Simulation summary

crystal  symmetry  functional  remark  result  expt.
cubic nickel diselenide  -  rev-vdW-DF2  -  volume 17 Å³/atom  volume 17.67 Å³/atom (diffraction)
anti-CdI2-type ditantalum carbide  -  r2SCAN+D3  -  volume 14 Å³/atom  volume 13.77 Å³/atom (293 K, diffraction)
TaPt3  P21/m  MS2  -  energy of formation -0.7 eV/atom  -
zinc-blende gallium monophosphide  F-43m  DFT (PBEsol)  without LO-TO splitting  top optical phonon 357 cm-1  highest zone-centre phonon 364.2 cm⁻¹ (far-infrared ellipsometry)
rock-salt lanthanum monosulphide  Fm-3m  vdW-DF3-opt2  the same as its TO mode, since it is a metal in this method  LO phonon at Γ 266 cm⁻¹  -
Tl2BiP2S7  C2/c  r2SCANh  -  energy of formation -0.5 eV/atom  -
scheelite-type sodium metaperiodate  -  r2SCAN meta-GGA  -  cohesive energy 2.97 eV per atom  -
wurtzite indium mononitride  -  rev-vdW-DF2  -  calculated band gap 0.0 eV  band gap 0.7 eV (approximate)
caesium sodium bismuth chloride  Fm-3m  rev-vdW-DF2  -  volume 32 Å³/atom  volume 31.87 Å³/atom (298 K, diffraction)
Ba4Ru3O10  Cmce  DFT (PBEsol)  -  isotropic shear modulus 44.3 GPa; isotropic Young's modulus 117 GPa; isotropic Poisson's ratio 0.324; elastic constant C11 182 GPa; elastic constant C12 80.2 GPa; elastic constant C13 75.0 GPa  -
Bi7O5F11  C2  SCAN  -  calculated least direct gap 4.30 eV  band gap 4.05 eV (UV-vis diffuse reflectance)
A15 Nb3Ir  -  revTPSS  -  net moment 0.0 μB/atom  -